First-principles data

calcium manganese iodide (Ca2MnI6) [P-31m], pressurized to 1 GPa
functional: DFT-LDA
atomic volume: 33 Å^3/atom

B2 Ba1 Ga2 O7 [R32]
functional: HSE06 hybrid DFT
theoretical band gap E_g: 5.7 eV

Mo-Ru compound MoRu5 [Cmmm]
functional: DFT (PBEsol)
DOS near E_F (about ±0.2 eV): 1.086 states/eV per atom

lead germanide (PbGe9) [I-4m2]
functional: MACE-MPA-0 (machine-learned potential)
compression modulus: 61 GPa

PtLi8 [I4/mmm], -1.2% biaxial strain in the (001) plane
functional: DFT (PBEsol)
atomic volume: 16 Å^3/atom

Ba3OS2 [P-3m1], P3m1 order with 17% unlike pairs
functional: SevenNet-l3i5 (machine-learned potential)
formation energy from the elements: -2.2 eV atom⁻¹

In-Cu-Sn compound In2CuSn [Fm-3m], pressurized to 4 GPa
functional: HSE06 hybrid DFT
remark: doubtful
mean carrier speed at the Fermi energy: 9.464 10⁵ m/s

Co-Ag-Cu compound CoAg2Cu2 [I4/mmm], -1% (001) biaxial strain
functional: EAM (force field)
atomic volume: 14 Å^3/atom

chalcopyrite AgAlS2 [I-42d], +2% biaxial strain in the (100) plane
functional: DFT (PBEsol)
E(ε) − E(0): 3.241 meV per atom
direction-averaged in-plane stress σ_ip (positive for tension): 1.310 GPa

Er-Zr-Co compound ErZrCo2 [Amm2]
functional: MACE-MPA-0 (machine-learned potential)
atomic volume: 18 Å^3/atom

iron germanide (Fe3Ge2) [R-3m], magnetic ordering: UUD
functional: r2SCAN meta-GGA
DOS near E_F (about ±0.2 eV): 0.654 states/eV per atom
degree of spin polarisation around E_F: -8.62 %
largest on-site spin moment: 2.482 Bohr magnetons

Ta-Co-Cu compound Ta3Co2Cu [P4/mmm]
functional: EAM (force field)
remark: doubtful: it relaxed to a cell whose proportions differ from the given one's by over 8%
single-crystal elastic constant C44: 122.0 GPa
Poisson's ratio (Voigt–Reuss–Hill average): 0.374
longitudinal acoustic velocity (polycrystalline average): 3.580 km/s
isotropic aggregate V_S: 1.605 km/s
Debye temperature from elastic constants: 223.8 K

cesium lithium chromium hydride (Cs2LiCrH6) [P-3m1], ferromagnetic (10-10) sheets with alternating magnetization
functional: HSE06 hybrid DFT
magnetization M: 0.0 μB per atom

zirconium platinum sulfide (Zr2PtS6) [P-31m], +1% (0001) biaxial strain
functional: r²SCAN+D3(BJ)
atomic volume: 22 Å^3/atom

half-Heusler ErNiSb [F-43m]
functional: HSE06 hybrid DFT
atomic volume: 21 Å^3/atom
experiment: volume 20.55 Å³/atom (diffraction)

perovskite SrSnO3 [Pnma], under +5.4% shear between [001] and [010]
functional: DFT-LDA
hole effective mass (harmonic mean over directions): 1.868 m₀

NdAlSi2 [P-3m1]
functional: DFT (PBEsol)
DOS near E_F (about ±0.2 eV): 1.605 states/eV per atom
degree of spin polarisation around E_F: 80.77 %
largest on-site spin moment: 3.199 Bohr magnetons

lithium calcium chloride (LiCaCl3) [Cmc21], under +3.38% shear between [001] and [010]
functional: HSE06+BSE
E_B of the lowest-lying direct exciton: 1.120 eV
index of refraction n at a wavelength of 589 nm accounting for electron-hole attraction: 1.883

tungsten platinum germanide (WPtGe) [Pnma]
functional: r2SCAN meta-GGA
atomic volume: 15 Å^3/atom

ZrGeSi4N8 [I-4]
functional: PET-OMat-S (machine-learned potential)
remark: without LO-TO splitting
highest-frequency Γ mode without LO–TO splitting: 912 1/cm

Sn-Cu-Ag compound Sn3CuAg2 [R-3c]
functional: WC
atomic volume: 21 Å^3/atom

Bi2 Se2 Te1 [I4/mmm]
functional: TPSS
DOS near E_F (about ±0.2 eV): 0.332 states/eV per atom

ordered Mg0.75Cd0.25IrRhAl [P-43m]
functional: optB88-vdW
remark: doubtful
DOS near E_F (about ±0.4 eV): 0.345 states/eV per atom

W-Pt-Ni compound W2Pt4Ni3 [C2/m], -2.4% uniaxial deformation along [100]
functional: HSE06 hybrid DFT
theoretical band gap E_g: 0.0 eV

strontium manganese indium phosphide (SrMnInP) [P4/nmm]
functional: HSE06 hybrid DFT
magnetization M: 1.2 μB per atom

Al1 Na1 Se4 Si1 [I-4]
functional: optB88-vdW
atomic volume: 26 Å^3/atom

ordered CdS0.2Se0.2Te0.6 [Cm], +1.5% (001) biaxial strain
functional: PBE0
theoretical minimum direct band gap: 1.836 eV

La3Cu2Sn4 [C2/m], +1% biaxial strain in the (100) plane
functional: HSE06 hybrid DFT
atomic volume: 27 Å^3/atom

barium silver silicide (BaAg2Si) [P63/mmc]
functional: DFT-LDA
remark: doubtful: it includes the strain energy of another functional's geometry
formation energy from the elements: -0.2 eV atom⁻¹

ordered Y3Sc0.5In0.5N4 [C2/m], +1% (001) biaxial strain
functional: r2SCAN meta-GGA
atomic volume: 14 Å^3/atom

ordered Sn0.3Ge0.4Si0.3 [Imm2], +1.5% (001) biaxial strain
functional: HSE06 hybrid DFT
longest center-to-vertex distance in the Si coordination polyhedron: 2.595 angstrom
ε_zz (z normal to the (001) plane): -1.131 %

As4 Cd1 Fe1 Ge2 [I-4]
functional: MACE-MPA-0 (machine-learned potential)
VRH shear modulus G: 16.22 GPa
VRH-averaged elastic modulus E: 44.10 GPa
single-crystal elastic constant C11: 62.51 GPa
single-crystal elastic constant C12: 49.24 GPa
single-crystal elastic constant C13: 44.09 GPa
single-crystal elastic constant C33: 69.08 GPa